HSEsol predicts that vacancy-ordered double perovskite cesium chlorostannate has a calculated Eg^dir of 3.942 eV. Experimentally, it has a band gap of 3.9 eV (vacancy-ordered double perovskite).
GFN1-xTB (tight binding) gives ST12 germanium a calculated Eg^dir of 0.600 eV.
MS2 predicts that a two-dimensional structure of SnO (tin(II) oxide) (+1% uniaxial strain along a shortest lattice vector) has a calculated Eg^dir of 3.404 eV.
hybrid DFT (HSE06) predicts that MgCl2 (P-4m2) has a calculated Eg^dir of 6.303 eV. Measurements on MgCl2 (R-3m) find a band gap of 7.5 eV (estimated from Cl K X-ray emission and absorption spectra).
PBE+D3(BJ) predicts that GeSi3O8 (C2/m) (+2% uniaxial strain along [001]) has a calculated Eg^dir of 3.963 eV.
PBE+D3(BJ) predicts that cesium gallium telluride (CsGaTe2) (C2/c) (-1% biaxial strain in the (010) plane) has a calculated Eg^dir of 1.464 eV.
WC gives wurtzite carborundum (-0.75% uniaxial strain along [11-20]) a calculated Eg^dir of 3.899 eV. In the lab, unstrained SiC (3C, F-43m) shows a smallest direct gap of 6.0 eV (298 K).
hybrid DFT (HSE06) predicts that B2NP (P-6m2) (at 2 GPa) has a calculated Eg^dir of 0.744 eV.